Simulation summary

- cubic Mg2Si: AM05 volume per atom 21.1 A^3/atom [experiment: volume 21.22 Å³/atom (diffraction)]